DFT results

Within LDA+U, MnS2O6F2 in P-3 is found to have a net spin moment of 0.45 μB per atom.
Within r2SCAN, a neutral H interstitial in Sn₂BaCs₂Te₄ in C2/m, No. 12 (supercell size: 27 atoms, reference: pure elements) is found to have a formation energy E_f of 1.10 eV.
PdPtZrMg in F-43m, No. 216 was studied in HSE06 (remark: doubtful: it includes the strain energy of another functional's geometry), where its heat of formation equals -0.98 eV atom⁻¹.
A neutral O vacancy (next to 2 Sc and 1 Ta) in ScAlTa2O8 in P2/m (24-atom cell) was studied in optB86b-vdW (remark: doubtful), where its net spin magnetisation per cell equals 0.500 μ_B and its largest local spin magnetic moment μ_spin equals 0.212 μ_B.
Within optB88-vdW, bismuth antimonate in I4₁/a, No. 88 is found to have a reciprocal of the direction-averaged inverse hole effective mass of 1.439 m₀.
A (110) film of RuNi2Cu2Al5 (about 8 Å thick (on the ordered crystal's own axes)) was studied in HSE12s, where its mean density of states in a window of roughly ±0.2 eV centred on E_F equals 0.287 states/eV per atom.
Within GAM, Pt₄Co₂Cu₃ in C2/m, No. 12 is found to have a computed E_g of 0.00 eV.
Within MS-B86bl, Cu₂NiSi in I-4m2, No. 119 is found to have a mean density of states in a window of roughly ±0.2 eV centred on E_F of 0.409 states/eV per atom and an average v_F of 7.146 10⁵ m/s.
CaB₂C₂ in I4/mcm, No. 140 was studied in r2SCAN, where its bulk modulus K equals 142 GPa.
Within HISS, the (110) facet of rock-salt scandium monoselenide (t_film = 21.0 Å) (remark: doubtful: it includes the strain energy of another functional's geometry) is found to have a specific surface energy of 0.82 J/m2.
Within r2SCAN, the (100) facet of AgSr₈ in I4/mmm, No. 139 (t_film = 6.8 Å) is found to have an average nearest-neighbor distance of 3.831 Å, a slab thickness d between the centres of the outermost atoms of 5.886 Å and a shortest interatomic distance of 3.554 Å.
Within r2SCAN+D3(BJ), the (10-10) facet of CuAu₂ in P-62m, No. 189 (t_film = 13.0 Å) is found to have a work function Φ of 4.94 eV.
Within r2SCAN, the (11-20) facet of TlLuPo₂ in R-3m, No. 166 (t_film = 4.4 Å) is found to have an ionization potential of 5.37 eV.
K substituting for Ca in CaAl2S4 in I422 (1 in 4) was studied in BLYP, where its computed largest gap near E_F equals 3.389 eV and its computed energy of the lowest unoccupied state relative to the highest occupied state equals 0.000 eV. Experimentally, undoped CaAl2S4 (Fddd) has a band gap of 4.83 eV (single crystal, 13 K, optical absorption).
A thin film exposing the (10-10) face of Au₆Sr₂Ba (~7 Å slab cut parallel to {11-20} of the hexagonal parent structure, with Ag occupying the outermost Au sites) was studied in PBEsol, where its average nearest-neighbor distance equals 2.913 Å, its thickness d from the bottommost to the topmost atom equals 4.888 Å and its separation between a replacement atom and the closest atom in the rest of the thin film equals 2.790 Å.
Within r2SCAN+rVV10, a substitutional Sc impurity at the Ca site (9-fold site) in MgCa₂AsSb in Cmc2₁, No. 36 (1/12 substitution) is found to have a computed largest gap near E_F of 1.244 eV and a computed energy of the lowest unoccupied state relative to the highest occupied state of 0.000 eV.
Within PBEsol, BiNa₂Fr in Pmmn, No. 59 is found to have a lowest Γ-point phonon frequency excluding acoustic modes (imaginary reported as negative) of 28.67 cm⁻¹.
Within r2SCAN+rVV10, a neutral vacancy on the Ni sublattice (site 2 of 4) in Ni₉Fe₂Ta in P4/mmm, No. 123 (supercell size: 48 atoms, reference: pure elements) is found to have a formation energy E_f of 1.81 eV.
Within r2SCAN, HfZrCoSi2 in C2/m is found to have a shortest interatomic distance of 2.248 Å.
Within PET-OMat-S (machine-learned potential), a neutral vacancy on the Sn sublattice (site 2 of 2) in ordered Mg₀.₅Hg₀.₅SnTe₂ in P2/m, No. 10 (supercell size: 32 atoms, reference: pure elements) is found to have a formation energy E_f of 0.66 eV.
Within r2SCAN, the (10-10) facet of indium(I) sulfide in P31m, No. 157 (t_film = 5.7 Å) is found to have a computed E_g of 0.55 eV.
The (001) facet of lithia in P4₂/mnm, No. 136 (t_film = 4.6 Å) was studied in r2SCAN, where its computed E_g equals 3.06 eV. In experiments on bulk Li2O (Fm-3m), the band gap is 8.0 eV (single crystal).
YZr2Ga9 in P4/mmm was studied in r2SCAN, where its lattice parameter a equals 4.130 Å and its c-axis lattice parameter equals 12.47 Å.
Within optB86b-vdW, the (100) facet of AlTaY in P4/nmm, No. 129 (t_film = 4.1 Å) (remark: doubtful: it includes the strain energy of another functional's geometry) is found to have a specific surface energy of 1.72 J/m2.
Within PBEsol, SrMgCuF8 in Cm is found to have an average distance from Mg to its 6 nearest neighbors of 2.123 Å and an average distance from Sr to its 6 nearest neighbors of 2.460 Å.
ordered Ca₃Sn₀.₅Si₀.₅O in Pmma, No. 51 was studied in HSE06, where its density ρ equals 3.207 g/cm3, its average nearest-neighbor distance equals 2.570 Å, its lattice parameter a equals 6.750 Å, its b-axis length equals 4.771 Å, its c-axis lattice parameter equals 13.48 Å and its average distance from Si to its 12 nearest neighbors equals 3.350 Å.
Within LDA, a substitutional Ga impurity at the Mg site in VMgO₃ in Cmcm, No. 63 (1/6 substitution) (remark: doubtful: the moment doesn't fit the electron count, so bands are partly filled on this k-mesh) is found to have a net spin magnetisation per cell of 6.479 μ_B and a largest local spin magnetic moment μ_spin of 1.410 μ_B.
A substitutional As impurity at the C site in mercury(II) cyanamide in P2₁/c, No. 14 (1/8 substitution) was studied in r2SCAN+rVV10, where its lattice parameter a equals 5.535 Å, its b-axis length equals 6.958 Å, its c-axis lattice parameter equals 6.746 Å, its average distance from the dopant site to its 2 nearest neighbors equals 1.758 Å and its change in average atomic volume equals 1.862 %.
Within r2SCAN, a neutral H interstitial in In₃Au₂PtY₃ in P31m, No. 157 (supercell size: 27 atoms, reference: pure elements) is found to have a formation energy E_f of -0.26 eV.
IrTaHf₂ in P4/mmm, No. 123 was studied in r2SCAN, where its average volume per atom equals 18.5 Å3/atom.
A substitutional Au impurity at the Ta site (14-fold site) in Ta₂Se in P4/nmm, No. 129 (1/16 substitution) was studied in HSE06+D3(BJ), where its energy of substitution equals 1.52 eV.
Within HISS, a substitutional Cd impurity at the In site (site 2 of 3) in In₂Pt₃ in P6₃/mmc, No. 194 (1/16 substitution) is found to have a mean density of states in a window of roughly ±0.4 eV centred on E_F of 0.187 states/eV per atom.